Computed values

| compound | symmetry | case | experimental value | method | remark | result |
|---|---|---|---|---|---|---|
| Pt2Mo-type VNi2 | Immm | - | volume = 11.57 Å³/atom (diffraction) | MEAM (force field) | doubtful: it relaxed to a cell whose proportions differ from the given one's by over 8% | volume 12.1 Å³ per atom |
| ThRu2Ge2 | I4/mmm | +1.6% strain along the [110] axis, no transverse cell relaxation | - | rev-vdW-DF2 | - | density of states within about 0.2 eV of the Fermi level 0.475 states/eV per atom |
| Si2N2O | Cmc21 | - | a = 8.872, b = 5.492, c = 4.849 Å (diffraction, on the paper's own axes), density = 2.81 g/cm³ (orthorhombic, theoretical density) | DFT-PBEsol | - | lattice constant a 8.921 Å; lattice constant b 5.518 Å; lattice constant c 4.865 Å; density 2.779 g/cm³; mean distance to the nearest neighbour 1.669 Å |
| TiCo | R-3m | - | - | DFT-PBE | - | volume 13.5 Å³ per atom |
| Hf6CN3 | Pm | (100) plane strained biaxially by +1.5% | - | DFT-r2SCAN | - | volume 14.3 Å³ per atom |
| InScAl2N4 | Cm | - | - | PET-OMAD-S (machine-learned potential) | - | lowest optical phonon at the zone centre (negative if imaginary) 121.9 cm⁻¹ |
| zinc-blende SnGe | - | - | - | r²SCAN+rVV10 | - | volume 28.5 Å³ per atom |
| BeAl | P-6m2 | pressure: 8 GPa | - | DFT-PBE | - | density of states within about 0.2 eV of the Fermi level 0.387 states/eV per atom; mean Fermi velocity 11.49 10⁵ m/s |
| Ca2AsCl | P3m1 | (0001) plane strained biaxially by +1.5% | - | PET-MAD-S 1.6 (machine-learned potential) | - | volume 30.5 Å³ per atom |
| CdCl2-type NiCl2 | R-3m | (0001) biaxial strain, ε_∥ = +2%, ε_⊥ = 0 | - | rev-vdW-DF2 | - | mean distance to the nearest neighbour 2.404 Å; shortest distance from Ni to its first shell of neighbours 2.404 Å; longest distance from Ni to its first shell of neighbours 2.404 Å |
| Fe4Co3Pd | P4/mmm | - | - | revPBE | - | density of states within about 0.2 eV of the Fermi level 0.931 states/eV per atom; spin polarisation near the Fermi level -67.87 %; largest spin moment on one atom 2.866 μB |
| CaMgAsI | Pmm2 | - | - | DFT-PBEsol | - | longest distance from Ca to its first shell of neighbours 3.135 Å |
| Ga2Ni2Sn | P4/mbm | fixed Hf2Ni2Sn cell | - | DFT-PBE | - | calculated band gap 0.00 eV |
| Sb2Se3 | Pnma | -4.5% uniaxial strain along [001] | unstrained Sb2Se3 (orthorhombic, Pnma): band gap = 1.2 eV (0 K, approximate) | r²SCAN+rVV10 | - | calculated band gap 0.75 eV |
| Na2O | Pnma | +1% [100] uniaxial strain | - | DFT (LDA) | - | mean electron effective mass 0.28 electron masses |
| TbNi2Sn3 | Pbcm | - | - | DFT-PBE | - | volume 20.2 Å³ per atom |
| MoSiC2 | P3m1 | (10-10) plane strained biaxially by +3% | - | DFT-PBEsol | - | volume 11.9 Å³ per atom |
| B2 CoAl | Pm-3m | on the lattice of CoFe | unstrained CoAl (CsCl type, Pm-3m): bulk modulus = 162 GPa | EAM (force field) | - | bulk modulus 266 GPa |
| Ba2ScNbO6 | P4/mmm | - | - | DFT-PBEsol | - | formation energy -3.16 eV per atom |
| wurtzite GaN | P63mc | - | a = 3.19, c = 5.189 Å, density = 6.09 g/cm³ (298 K) | DFT-PBE | - | lattice constant a 3.218 Å; lattice constant c 5.242 Å; density 5.917 g/cm³; mean distance to the nearest neighbour 1.967 Å; shortest distance from Ga to another atom 1.967 Å |
| Cd3Zn3S5Se | Cm | +1% biaxial strain in the (001) plane, other dimensions held | - | PBE0@PBE | - | calculated band gap 3.01 eV |
| InAlB2N4 | P3m1 | - | - | DFT-PBEsol | - | bulk modulus 216 GPa |
| Cd2SeTe | R3m | - | - | Stillinger-Weber (force field) | - | shear modulus (Hill average) 24.30 GPa; Young's modulus (Hill average) 62.26 GPa; energy relative to the P-4m2 structure 6.38 meV/atom |
| anatase TiO2 | I41/amd | (001) plane strained biaxially by -1.2% | - | MACE-MPA-0 (machine-learned potential) | - | energy relative to the unstrained cell 2.539 meV/atom; mean in-plane stress, positive in tension -2.780 GPa |
| Cd2Zn2SeSTe2 | P3m1 | on the lattice of Hg2Zn2SeSTe2 | - | DFT-PBEsol | - | mean electron effective mass 0.09 electron masses |
| WMo3O8 | P-6m2 | - | - | TASK | - | hole mass (harmonic mean over directions) 0.564 m_e |
| InGa3O6 | R3 | +1.2% [0001] uniaxial strain | - | GFN1-xTB (tight binding) | - | uniaxial stress, positive in tension 1.724 GPa |
| GeBi2Sb2Se7 | P-3m1 | - | - | rev-vdW-DF2 | - | calculated band gap 0.16 eV |
| CsCaH3 | Pm-3m | (111) plane strained biaxially by +2% | - | DFT-PBEsol | - | volume 19.2 Å³ per atom |
| Ti2MoCu3 | P3m1 | - | - | DFT (LDA) | - | volume 13.3 Å³ per atom |
| ZrSiO4 | P2 | - | ZrSiO4 (I41/amd): volume = 10.94 Å³/atom (diffraction) | DFT-PBEsol | - | volume 16.9 Å³ per atom |
| W2MoO9 | Cmmm | - | - | DFT-PBEsol | - | volume 15.0 Å³ per atom |